First-principles data

| Formula | Space group | Case | expt. | Method | Remark | Work function Φ [eV] |
|---|---|---|---|---|---|---|
| VSSe | P6₃mc, No. 186 | 2D form, 3-layer slab | - | PBE+D3(BJ) | doubtful | 5.49 |
| Heusler FeCo₂In | Fm3̄m, No. 225 | (110) surface, 8.3 Å thick | - | PW91 | - | 4.36 |
| SnCuO2 | P4mm | sheet, 1 layer | - | LDA | doubtful | 5.53 |
| intermetallic SnBi | - | (001)-cut slab, t ≈ 10 Å, outermost Sn atoms replaced with Ga | - | PBE+D3(BJ) | - | 4.12 |
| NbSSe | - | P substituting for Se in a sheet, 25% P | - | r2SCAN+rVV10 | doubtful | 6.19 |
| TiCo6Ge6 | P6/mmm | (10-11) surface, 3.8 Å film | - | LDA | - | 4.58 |
| strontium zirconium telluride (SrZrTe₆) | Amm2, No. 38 | 2D form, 2-layer slab | - | PBE | doubtful | 3.58 |
| cobalt nickel silicide (CoNiSi₂) | Pmc2₁, No. 26 | (110) surface, 8.2 Å thick | - | r2SCAN | - | 4.53 |
| intermetallic AgCuIn₄ | I422, No. 97 | (100) surface, 13.5 Å thick | - | r2SCAN | - | 4.12 |
| CoPtGeSi | Pmc21 | (010) surface, 6.0 Å film | - | LDA | - | 4.93 |
| barium silicide (BaSi) | - | (100)-cut slab, t ≈ 8 Å, outermost Ba atoms replaced with Ca | - | PBEsol | - | 3.56 |
| 3R-TaS2 | R3m | sheet, 3 layers | TaS2 (P63/mmc): work function 5.6 eV | optB88-vdW | - | 6.24 |
| tungsten molybdenum telluride (WMoTe₄) | - | point defect Bi_Mo in a sheet, sublattice concentration 1/6 | - | PBE | - | 4.57 |
| HfZrS2Te2 | Pm | sheet, 2 layers | - | PBE+D3(BJ) | doubtful | 4.68 |
| sodium oxide (NaO₂) | Pnnm, No. 58 | (010) surface, 11.1 Å thick | - | r2SCAN | - | 5.07 |
| hcp Y | P6₃/mmc, No. 194 | (101̄0) surface, 6.2 Å thick | Y (P63/mmc): work function 3.1 eV (photoelectric measurement) | PBEsol | - | 3.27 |
| hafnium zirconium titanium nitride (HfZrTiN₃) | Imm2, No. 44 | (010) surface, 9.0 Å thick | - | PBEsol | - | 2.48 |
| rhodium oxide (RhO₂) | P4₂/mnm, No. 136 | (001) surface, 7.7 Å thick | - | PBEsol | - | 5.45 |
| MoGeSi | I4mm, No. 107 | (110) surface, 6.9 Å thick | - | vdW-DF-C09 | - | 4.20 |
| ruthenium nickel silicide (RuNiSi₂) | Pmn2₁, No. 31 | (010) surface, 5.5 Å thick | - | LAK | - | 4.83 |
| manganese telluride (MnTe) | P6₃/mmc, No. 194 | (112̄0) surface, 8.1 Å thick | MnTe (P63mc): work function 4.2 eV (film, UPS) | PBEsol | - | 4.30 |
| niobium molybdenum sulfide (NbMoS₄) | Cm, No. 8 | 2D form, 3-layer slab | - | PBE+D3(BJ) | - | 6.06 |
| As2SSe2 | - | P substituting for S (1-fold site) in a sheet, 16.7% P | - | AM05 | doubtful | 5.00 |
| iridium oxide (IrO₂) | Pa3̄, No. 205 | (110) surface, 5.2 Å thick | - | vdW-DF2 | doubtful: the cells may differ in a second way, such as a distortion that only some of them made, so their differences needn't come from the stated change | 5.50 |